lanthanum bismuth antimonide La4BiSb3 (space group Pm-3m), -2.25% uniaxial strain along [001], other dimensions held / DFT (PBE) / calculated energy gap: 0.00 eV
Cs2NaAlF6 (space group Fm-3m) / r2SCAN meta-GGA / calculated energy gap: 8.05 eV
lithium iridium oxide Li2IrO3 (space group C2/m) / HSE06@PBE (remark: doubtful: the step to a band edge, which was taken from another method's bands, may not hold here) / calculated energy gap: 1.69 eV
ordered MoSe0.25Te1.75 (space group Pm), -1.6% biaxial strain in the (001) plane / SCAN (remark: doubtful) / me*: 0.45 m₀
ordered NbVW0.5Mo0.5 (space group C2/m) / SevenNet-0 (machine-learned potential) / ΔHf: -0.11 eV atom⁻¹
AlVO4 (space group I-4m2), +0.5% biaxial strain in the (100) plane / CHGNet 0.3.0 (machine-learned potential) / E_strain: 0.344 meV atom⁻¹ / avg. in-plane stress (+ = tension): 0.972 GPa
BiRuFe2O6 (space group R3) / DFT (PBEsol) / DOS near EF (about ±0.2 eV): 0.532 states/eV per atom / DOS spin polarization near EF: -90.90 % / largest local spin magnetic moment μ_spin: 3.445 μB
ordered Ga0.6Al0.4Sb (space group R3m) / DFT (PBE) / volume: 30.1 A^3/atom
AlSbP2Br2 (space group P2/m), at 3 GPa / PBE+D3(BJ) / calculated energy gap: 0.00 eV
In-Co-Ni-Bi compound In2CoNiBi2 (space group R3m) / PET-OMat-S (machine-learned potential) / ΔHf: 0.06 eV atom⁻¹
Hf2SnO6 (space group Immm) / DFT (PBEsol) / ΔHf: -2.81 eV atom⁻¹
MnZn3 (space group Pm-3m) / DFT (PBEsol) (remark: not the ground state; without LO-TO splitting) / highest Γ-point phonon frequency: 248 1/cm
Si / SevenNet-l3i5 (machine-learned potential) / K0: 92 GPa; vs lab value: bulk modulus 97.7 GPa
hafnium titanium niobium nitride HfTiNbN3 (space group P-3m1), +3% uniaxial strain along [0001], other dimensions held / DFT-LDA / DOS near EF (about ±0.4 eV): 0.412 states/eV per atom
Ca3Zn6As3BiP2 (space group P31m), -0.8% uniaxial strain along [11-20] / DFT (PBE) / volume: 21.7 A^3/atom
TiO2 (space group Fd-3m), -0.8% uniaxial strain along [001] / DFT (PBE) (remark: without LO-TO splitting) / highest Γ-point phonon frequency: 971 1/cm; vs lab value: unstrained TiO2 (rutile, P42/mnm): highest zone-centre phonon 826 cm⁻¹ (Raman-active B2g mode)
Ti3V2CN4 (space group R3m) / SevenNet-l3i5 (machine-learned potential) / volume: 9.3 A^3/atom
yttrium scandium oxide YScO3 (space group Pm-3m) / r2SCAN meta-GGA / volume: 12.7 A^3/atom
antiperovskite Sc3AlC / SevenNet-0 (machine-learned potential) / volume: 18.4 A^3/atom
beta-Ge3N4 (space group P6_3/m) / r2SCAN meta-GGA / Voigt–Reuss–Hill shear modulus: 88.08 GPa / isotropic Young's modulus in the Voigt–Reuss–Hill (VRH) scheme: 230.3 GPa / C11: 319.5 GPa / C12: 164.3 GPa / C13: 97.45 GPa; vs lab value: Ge3N4 (Fd-3m): shear modulus 188 GPa (laser ultrasonics)
Sn2Pt2S7Se (space group Cm), -3% uniaxial strain along [010] / PET-OMAD-S (machine-learned potential) / volume: 21.8 A^3/atom
scandium tantalum oxide ScTaO4 (space group P2_1/c), -3.6% biaxial strain in the (001) plane / LAK / calculated smallest valence-to-conduction band gap at the same k-point: 4.662 eV
hafnium tin oxide HfSnO4 (space group P-4m2) / r2SCAN+rVV10 / calculated energy gap: 2.23 eV
beryllium magnesium oxide Be3MgO4 (space group Amm2) / HSEsol / calculated smallest valence-to-conduction band gap at the same k-point: 6.843 eV
sodium cobalt nickel oxide Na2CoNiO3 (space group C2/c) / PBE+U / ΔHf: -1.35 eV atom⁻¹
Ni2OTe (space group P2_1/m) / LAK / DOS near EF (about ±0.2 eV): 0.401 states/eV per atom / DOS spin polarization near EF: 56.83 % / largest local spin magnetic moment μ_spin: 1.306 μB
zinc chloride ZnCl2, atomically thin sheet, on the lattice of NiCl2 / r2SCAN+rVV10 / EA: 2.70 eV
GeSi3O8 (space group Immm), +2.25% biaxial strain in the (001) plane / MACE-MPA-0 (machine-learned potential) / E_strain: 19.38 meV atom⁻¹ / avg. in-plane stress (+ = tension): 15.52 GPa
BaCu3Ga4 (space group P4/mmm) / DFT (PBE) / volume: 19.4 A^3/atom
BiSb5Se9, atomically thin sheet / DFT (PBEsol) / valence band maximum below the vacuum level: 5.48 eV
Zn4SSe2Te (space group Cm) / BLYP / reciprocal of the direction-averaged inverse hole effective mass: 0.213 m₀
α-Ti (space group P63/mmc) / DFT (PBE) / C13: 76.91 GPa / C33: 189.6 GPa / C44: 42.63 GPa / Poisson's ratio (Hill): 0.324 / longitudinal acoustic velocity (polycrystalline average): 6.145 km s⁻¹ / vt (polycrystal): 3.133 km s⁻¹; vs lab value: C13 69 GPa (α, hexagonal close-packed, single crystal, 298 K, adiabatic), C33 181 GPa (hcp), C44 47 GPa (hcp, single crystal), Poisson's ratio 0.345 (polycrystal), longitudinal speed of sound 6.07 km/s (polycrystal, 295 K), transverse speed of sound 3.1 km/s